Calculated properties

Within PBE, α-sodium thiophosphate is found to have an electron effective mass of 0.65 electron masses.

Within PBEsol, rhombohedral CrTiCN (R3m, #160) (+2% biaxial strain in the (0001) plane) (remark: not the ground state) is found to have a density of states within about 0.4 eV of the Fermi level of 0.608 states/eV per atom, a spin polarisation near the Fermi level of 36.79 % and a largest spin moment on one atom of 1.886 μB.

A sheet of As2Se3 (R-3m) (3 layers) was studied in LDA (VWN), where its calculated band gap equals 0.3 eV. Experiment gives As2Se3 (P21/c) a band gap of 1.99 eV (an indirect gap, at 10 K, by electroabsorption, on a single crystal).

monoclinic ordered In₀.₄Ga₀.₂Al₀.₄P(010) (Cm, #8) (film 8.0 angstroms in thickness) was studied in PBE, where its calculated smallest direct gap equals 1.616 eV.

Within PBE, a neutral Sc vacancy in ScHf2C3 (P-3m1) (24-atom cell, from the pure elements) (remark: doubtful: it includes the strain energy of another functional's geometry) is found to have a formation energy of 8.3 eV.

Within PW91, rhombohedral InGaO₃ (R3c, #161) is found to have a calculated band gap of 1.5 eV. In experiments on InGaO3 (β-Ga2O3 type, C2/m), the band gap is 3.3 eV (approximate).

Te3Se5 (Pm-3m) was studied in PBEsol, where its bulk modulus equals 71 GPa.

The (010) surface of Nb3AsP2 (Imm2) (5.1 Å film) was studied in PET-OMat-S (machine-learned potential), where its surface energy equals 2.3 J/m².

Within PBE, tetragonal LaY₇O₈H₈ (P4mm, #99) is found to have a density of 4.785 g/cm³, a mean distance to the nearest neighbour of 2.291 Å, a lattice constant a of 7.614 Å, a lattice constant c of 5.371 Å, a mean distance from La to its 8 nearest neighbours of 2.408 Å and a mean distance from Y to its 8 nearest neighbours of 2.327 Å.

Fe2CoNi (Pmmm) was studied in MACE-MPA-0 (machine-learned potential), where its volume equals 11 Å³ per atom.

monoclinic VSnS₄ (P2/m, #10) was studied in LDA, where its density of states within about 0.2 eV of the Fermi level equals 0.489 states/eV per atom, its spin polarisation near the Fermi level equals 32.26 % and its largest spin moment on one atom equals 0.569 μB.

Within PBEsol, a (100) surface slab of WP (tungsten phosphide) (≈8 Å thick, P → Sb substitution at the outermost P sites) is found to have a mean distance to the nearest neighbour of 2.511 Å, a height between the outermost atoms of 8.824 Å and a distance from a replaced site to the nearest atom of the rest of the film of 2.878 Å.

A (112̄0) surface slab of Sc₂Al (≈7 Å thick, Sc → Ca substitution at the outermost Sc sites) was studied in PBE, where its work function equals 3.2 eV.

Within PBE, monoclinic ordered Ga₀.₈Al₀.₂As(010) (Cm, #8) (film 6.1 angstroms in thickness) is found to have an ionization energy of 5.1 eV.

rhombohedral Pb₃CdTe₄(112̄0) (R3̄m, #166) (film 9.0 angstroms in thickness) was studied in PBE, where its electron affinity equals 3.6 eV.

Within PBEsol, the (110) surface of CdO (F-43m) (9.0 Å film) is found to have a calculated smallest direct gap of 0.510 eV. Experimentally, bulk CdO (rocksalt, Fm-3m) has a smallest direct gap of 2.3 eV (optical band gap).

Within PW91, hexagonal close-packed ruthenium(101̄0) (film 9.4 angstroms in thickness) is found to have a density of states within about 0.2 eV of the Fermi level of 1.300 states/eV per atom.

orthorhombic ordered Zr₀.₅Hf₀.₅SiO₄ (Cmmm, #65) was studied in optB86b-vdW, where its calculated band gap equals 1.6 eV.

Within PBE+D3(BJ), a sheet of RuFeCTe (Pmn21) (1 layer) is found to have a magnetic moment of 0.4 μB per atom.

monoclinic AgGaSSe(010) (Cc, #9) (film 12.3 angstroms in thickness) was studied in HSE06@PBE, where its calculated smallest direct gap equals 2.343 eV. Measurements on AgGaSSe (alloy, I-42d) find a band gap of 2.33 eV (nanostructure, UV-vis absorption edge extrapolation).

Within r2SCAN, orthorhombic Ta₂NbC₃(010) (Immm, #71) (film 4.5 angstroms in thickness) is found to have a density of states within about 0.2 eV of the Fermi level of 0.352 states/eV per atom.

Within PBE, rhombohedral Hf₃NbC₄(112̄0) (R3̄m, #166) (film 6.5 angstroms in thickness) is found to have a calculated band gap of 0.0 eV.

Within LDA, a (110) surface slab of TaTiRu₂ (~9 Å thick) is found to have a work function of 4.9 eV.

The (100) facet of monoclinic MoAs₂ (molybdenum diarsenide) (C2/m, #12) (film 11.9 angstroms in thickness) was studied in PBEsol, where its surface energy equals 1.4 J/m².

The (11-20) surface of Al2O3 (R3m) (6.1 Å film) was studied in HSE06@PBE, where its calculated band gap equals 5.7 eV. Experimentally, bulk Al2O3 (phase not stated) has a band gap of 8.8 eV (approximate).

A Te_As center in trigonal In₂AlP₂As (P3m1, #156) (1 in every 4 substituted) was studied in MS2 (remark: doubtful: it includes the strain energy of another functional's geometry), where its substitution energy equals 1.0 eV.

Within PBEsol, a (001) surface slab of MgS (magnesium sulfide) (≈10 Å thick, Mg → Ca substitution at the outermost Mg sites) is found to have a calculated smallest direct gap of 2.466 eV.

orthorhombic ordered TiVSi₀.₅Ge₁.₅ (Fmm2, #42) was studied in PET-OMat-S (machine-learned potential), where its bulk modulus equals 134 GPa.

orthorhombic ordered Ge₀.₅Sn₀.₅O₂ (Cmmm, #65) was studied in LDA, where its volume equals 11 Å³ per atom.

Within HSE06, a N_O center in tetragonal Cu₂CaO₂ (I4₁/amd, #141) (25% N doping) is found to have a calculated widest gap near the Fermi level of 1.231 eV, a calculated gap between filled and empty levels of 0.143 eV, a net spin moment of the cell of 0.999 μB and a largest spin moment on one atom of 0.206 μB.

Within r2SCAN, monoclinic HfZrCoNi₃Si₄ (P2, #3) is found to have a density of 7.632 g/cm³, a mean distance to the nearest neighbour of 2.369 Å, a lattice constant a of 5.286 Å, a lattice constant b of 5.291 Å, a lattice constant c of 5.479 Å and a β of the conventional cell of 118.8 °.

The (10-11) surface of Rb2O (R-3m) (10.9 Å film) was studied in PBE, where its surface energy equals 0.2 J/m².